optB86b-vdW run on bismuth orthosilicate [I-43d] finished: rigidity modulus μ of the isotropic aggregate = 53.1 GPa, isotropic Young's modulus = 126 GPa, aggregate Poisson's ratio = 0.190, elastic stiffness constant C11 = 146 GPa, elastic stiffness constant C12 = 29.0 GPa, elastic stiffness constant C13 = 29.0 GPa
DFT-r2SCAN run on hydrophilite (calcium chloride) finished: unit-cell parameter a = 6.245 angstrom, cell parameter along the b axis = 6.488 angstrom, c = 4.150 angstrom [measured: a = 6.24, c = 4.2 Å (on the paper's own axes)]
DFT-r2SCAN run on layered perovskite lanthanum dititanate [P2_1], r2SCAN-D4 optimized structure finished: high-frequency dielectric constant = 5.18
HSEsol run on cubic perovskite rubidium cobalt fluoride finished: unit-cell parameter a = 4.080 angstrom [measured: a = 4.141 Å]
optB86b-vdW run on NZP-type RbTi2(PO4)3 finished: unit-cell parameter a = 8.344 angstrom, c = 23.788 angstrom [measured: a = 8.29, c = 23.53 Å (295 K, diffraction)]
SCAN run on alpha-copper indium diselenide finished: rigidity modulus μ of the isotropic aggregate = 23.9 GPa, isotropic Young's modulus = 63.4 GPa, aggregate Poisson's ratio = 0.329, elastic stiffness constant C11 = 80.5 GPa, elastic stiffness constant C12 = 52.1 GPa, elastic stiffness constant C13 = 52.5 GPa [measured: shear modulus = 21.81 GPa (polycrystal, 295 K, from pulse-echo speeds of sound), Young's modulus = 68.8 GPa (chalcopyrite, ultrasound), Poisson's ratio = 0.35 (polycrystal, 295 K, from pulse-echo speeds of sound)]
DFT-r2SCAN run on double perovskite Ca2AlNbO6, r2SCAN-D4 optimized structure finished: high-frequency dielectric constant = 4.24
revPBE+D3 run on InSb2Se4Br [C2/m] finished: calculated band gap = 0.96 eV [measured: band gap = 1.35 eV (UV-vis diffuse reflectance)]
rev-vdW-DF2 run on Nd2Te3 [Pnma] finished: unit-cell parameter a = 12.305 angstrom, cell parameter along the b axis = 4.403 angstrom, c = 11.900 angstrom [measured: a = 12.186, b = 4.387, c = 11.869 Å (153 K, diffraction, on the paper's own axes)]
PET-MAD, Reuss's bound at 300 K, on a structure that the potential relaxed and DFT didn't run on antifluorite lithium oxide finished: bulk modulus B = 86 GPa [measured: bulk modulus = 82 GPa (300 K, from elastic constants by inelastic neutron scattering)]
MS2 run on potassium tetracyanozincate [Fd-3m] finished: rigidity modulus μ of the isotropic aggregate = 4.46 GPa, isotropic Young's modulus = 12.4 GPa, aggregate Poisson's ratio = 0.388, elastic stiffness constant C11 = 26.0 GPa, elastic stiffness constant C12 = 14.6 GPa, elastic stiffness constant C13 = 14.6 GPa
r2SCAN+rVV10 run on hcp Zn [P63/mmc] finished: unit-cell parameter a = 2.616 angstrom, c = 4.750 angstrom [measured: a = 2.665, c = 4.947 Å (293 K)]
revPBE+D3 run on Mo2N [I41/amd] finished: total magnetic moment per atom = 0.00 Bohr magnetons per atom
PBE+D3 run on LaTi2Al20 [Fd-3m] finished: longitudinal sound speed = 7.43 km s⁻¹, transverse sound velocity vt = 4.54 km s⁻¹, ΘD = 582 K
HSEsol, Reuss's bound, as under hydrostatic pressure run on YAB (YAB) [R32] finished: bulk modulus B = 202 GPa
PBE0 run on BaPd(IO3)4 [P1], structure relaxed at the r²SCAN level finished: calculated smallest valence-to-conduction band separation at the same k-point = 4.70 eV [measured: band gap = 1.97 eV (UV-vis diffuse reflectance)]